- Cs1 I3 Rb2 in P-3m1: PET-OMAD-S (machine-learned potential) shear modulus (Hill average) 7.61 GPa, Young's modulus (Hill average) 18.90 GPa, highest zone-centre vibration of the computed cell 66.03 cm⁻¹, energy of mixing from CsI and RbI in the Pm-3m structure 3.433 meV/atom, Poisson's ratio (Hill average) 0.242, longitudinal speed of sound in a polycrystal 2.248 km/s
- K2Te in Fm-3m: r²SCAN density 2.492 g/cm³, mean distance to the nearest neighbour 3.545 Å, lattice constant a 8.186 Å, mean distance from the Te site to its 8 nearest neighbours 3.545 Å; vs experiment: density 2.5 g/cm³, a = 8.15 Å (fluorite, X-ray diffraction)
- aluminum antimonide, -3% uniaxial deformation along [110]: HSE06 theoretical band gap 1.53 eV; vs experiment: unstrained AlSb (zincblende, F-43m): band gap 1.6 eV (0 K)
- ordered Rb0.75Na0.25Br in Pm-3m: PBE+D4 volume 39.4 Å³ per atom
- copper, (001) biaxial strain, ε∥ = -2.25%, ε⊥ = 0: GGA-PBEsol mean distance to the nearest neighbour 2.462 Å, shortest distance from Cu to its first shell of neighbours 2.462 Å, longest distance from Cu to its first shell of neighbours 2.491 Å
- hexagonal lithium peroxide in P6_3/mmc, biaxial ε∥ = -3%, (11-20) plane: GGA-PBEsol lattice constant a 3.066 Å, lattice constant c 7.332 Å, density 2.499 g/cm³, mean distance to the nearest neighbour 1.755 Å, shortest distance from Li to its first shell of neighbours 1.929 Å, longest distance from Li to its first shell of neighbours 2.107 Å; vs experiment: unstrained LiO (P63/mmc): density 2.297 g/cm³; unstrained LiO (P63/mmc): a = 3.183, c = 7.726 Å (diffraction)
- C1 Mo1 V1 in I-4m2: r²SCAN density of states within about 0.2 eV of the Fermi level 0.702 states/eV per atom, Drude plasma energy (mean over directions) 3.771 eV, Drude plasma energy (in the basal plane) 4.381 eV, resistivity times mean free path, ρλ (mean over directions) 11.35 10⁻¹⁶ Ω m², resistivity times mean free path, ρλ (in the basal plane) 8.482 10⁻¹⁶ Ω m², resistivity times mean free path, ρλ (along c) 35.02 10⁻¹⁶ Ω m²
- B2PN in P-4m2: GW (G₀W₀@PBE) theoretical band gap 1.21 eV
- FeSi-type ruthenium monosilicide: PET-OMAD-S (machine-learned potential) bulk modulus 203 GPa
- body-centered cubic sodium, initial structure: BCC: GGA-PBEsol density of states within about 0.4 eV of the Fermi level 0.455 states/eV per atom, shear modulus (Hill average) 3.07 GPa, Young's modulus (Hill average) 8.22 GPa, elastic constant C11 9.66 GPa, elastic constant C12 7.96 GPa, elastic constant C44 6.69 GPa; vs experiment: shear modulus 2.53 GPa (bcc, 298 K), Young's modulus 6.8 GPa (bcc), C11 7.39 GPa (bcc, single crystal), C12 6.3 GPa (single crystal, 298 K), C44 4.2 GPa (300 K)
- rock-salt strontium sulfide, +0.5% uniaxial deformation along [001]: GGA-PBEsol volume 26.7 Å³ per atom; vs experiment: unstrained SrS (Fm-3m): volume 27.14 Å³/atom (diffraction)
- Li1 S2 Sc1 in R-3m, +2.25% uniaxial deformation along [1-100]: GGA-PBEsol lattice constant a 3.704 Å, lattice constant c 17.89 Å, density 2.756 g/cm³, mean distance to the nearest neighbour 2.571 Å, shortest distance from S to its first shell of neighbours 2.558 Å, longest distance from S to its first shell of neighbours 2.656 Å; vs experiment: unstrained Li1 S2 Sc1 (R-3m): a = 3.687 Å (powder diffraction)
- 3R-copper gallium oxide, biaxial ε∥ = +2.4%, (0001) plane: GGA-PBEsol strain normal to the (0001) plane -1.035 %
- Ag2 Al1 Cu1 in I-4m2: GGA-PBEsol volume 14.8 Å³ per atom
- fcc calcium: GGA-PBEsol density of states within about 0.2 eV of the Fermi level 1.291 states/eV per atom, mean Fermi velocity 3.661 10⁵ m/s, shear modulus (Hill average) 8.06 GPa, Young's modulus (Hill average) 21.04 GPa, elastic constant C11 22.80 GPa, elastic constant C12 15.60 GPa; vs experiment: shear modulus 7.85 GPa (0 K), Young's modulus 21 GPa (fcc), C11 22.8 GPa (single crystal), C12 16 GPa (single crystal)
- diyttrium carbide in R-3m, biaxial ε∥ = +1.5%, (0001) plane: GGA-PBEsol (remark: doubtful) Drude plasma energy (mean over directions) 2.411 eV, Drude plasma energy (in the basal plane) 2.719 eV